Simulation summary

Crystal; Space group; Case; Method; Result; lab value
ordered LiTa₀.₅Nb₀.₅O₃; #148; -; DFT (PBEsol); "unit-cell edge length a 5.166 Å; cell parameter along the c axis 13.73 Å; D_calc 6.025 g/cc; mean nearest-neighbour (NN) spacing 1.982 Å; shortest interatomic distance 1.979 Å"; -
MoSSe; -; Cl substituting for S in a sheet, under +1% of biaxial strain in its plane, 1 in 12; DFT (PBEsol); "unit-cell edge length a 3.232 Å; thickness excluding van der Waals radii 3.273 Å; mean dopant–neighbour distance over the 3 closest atoms 2.480 Å; per-atom area change ΔA/A0 0.000 %"; -
2H-AlN; -; -; DFT (PBE); "unit-cell edge length a 3.129 Å; cell parameter along the c axis 5.016 Å"; a = 3.112 Å (wurtzite, 300 K)
wurtzite GaAs; P63mc; -; DFT (PBE); "unit-cell edge length a 4.050 Å; cell parameter along the c axis 6.672 Å; D_calc 5.069 g/cc; mean nearest-neighbour (NN) spacing 2.484 Å; shortest interatomic distance 2.484 Å"; "a = 3.989, c = 6.564 Å (powder); GaAs (F-43m): density = 5.318 g/cm³ (298 K)"